{"compound": "ZnMg2O3", "space_group": "No. 129", "system": "+1.5% uniaxial strain along [100]", "method": "ωB97X", "computed VBM–CBM gap [eV]": 9.17}
{"compound": "AlTi2C", "space_group": "No. 166", "system": "-0.5% biaxial strain in the (11-20) plane", "method": "PBEsol", "remark": "without LO-TO splitting", "highest-frequency Γ mode without LO–TO splitting [cm⁻¹]": 674}
{"compound": "Zr2PdPtCu2In2", "space_group": "P-4m2", "method": "r2SCAN", "300 K lattice-scattering resistivity in the basal plane [micro-ohm cm]": 44.84, "300 K lattice-scattering resistivity along c [micro-ohm cm]": 48.96, "total EPC strength λ": 0.431, "electron mean free path at 300 K [nm]": 4.792}
{"compound": "ScTeH", "space_group": "P-6m2", "method": "HSE06", "remark": "without LO-TO splitting", "highest-frequency Γ mode without LO–TO splitting [cm⁻¹]": 801}
{"compound": "montroydite (mercuric oxide)", "method": "rVV10", "remark": "doubtful", "lattice parameter a [angstrom]": 6.767, "⟨dNN⟩ [angstrom]": 2.077, "average bond length from Hg to its 2 closest atoms [angstrom]": 2.080, "measured": "a = 6.612, b = 5.52, c = 3.521 Å (on the paper's own axes)"}
{"compound": "MoWSiGe3", "space_group": "No. 8", "system": "+1% uniaxial strain along [100]", "method": "r2SCAN", "first-shell Ge bond distance (max.) [angstrom]": 2.769, "mean transverse strain ε_trans [%]": -0.170}
{"compound": "Al4Ir5RuMo2", "space_group": "No. 139", "system": "+1.6% uniaxial strain along [100], other dimensions held", "method": "PBEsol", "remark": "without LO-TO splitting", "highest-frequency Γ mode without LO–TO splitting [cm⁻¹]": 379}
{"compound": "HfZrS4", "space_group": "P2/m", "system": "-0.8% biaxial strain in the (001) plane", "method": "r2SCANh", "computed lowest direct band-gap energy E_dir [eV]": 1.873}
{"compound": "Al2TiNi", "space_group": "No. 156", "method": "OFR2", "computed VBM–CBM gap [eV]": 0.00}
{"compound": "Zn4S3Te", "space_group": "No. 156", "method": "PBEsol", "formation energy [eV atom⁻¹]": -0.66}
{"compound": "HfZr3N4", "space_group": "No. 25", "method": "SevenNet-0 (machine-learned potential)", "B0 [GPa]": 251}
{"compound": "wurtzite gallium nitride", "space_group": "No. 186", "system": "-1% biaxial strain in the (10-10) plane", "method": "r2SCAN", "volume [Å^3/atom]": 11.3, "measured": "unstrained GaN (P63mc): volume 11.52 Å³/atom (diffraction)"}